First-principles data

[MACE-MPA-0 (machine-learned potential)] HfSiC₂ in P3m1, no. 156 (remark: doubtful: it relaxed to a cell whose proportions differ from the given one's by over 8%): compression modulus = 162 GPa
[r2SCAN] ordered W₀.₆Mo₀.₄ in I4/mmm, no. 139: near-Fermi-level density of states (DOS, window half-width ≈ 0.2 eV) = 0.454 states/eV per atom, ħω_p (directional average) = 7.614 eV, Drude ħω_p (ab-plane component) = 7.680 eV, c-axis Drude plasma frequency = 7.480 eV, direction-averaged ρλ = 7.928 10⁻¹⁶ Ω m², in-plane ρλ product = 7.846 10⁻¹⁶ Ω m²
[PBEsol] TiAl (titanium aluminide) in P3̄m1, no. 164, 4 + 4 superlattice: ab-plane electron-phonon resistivity at 300 K = 34.74 μΩ-cm, c-axis resistivity due to electron-phonon scattering at 300 K = 193.2 μΩ-cm, λ_e-ph = 0.904, electron MFP at 300 K = 3.456 nm [experiment: TiAl (P4/mmm): resistivity = 31 μΩ cm (295 K); TiAl (phase not stated): resistivity = 48.5 μΩ cm (fused sample)]
[PBE0] β-mercury sulfide in F4̄3m, no. 216: computed direct band gap = 0.685 eV [experiment: HgS (F-43m): optical gap = 0.54 eV (film, absorption edge from transmission and reflection)]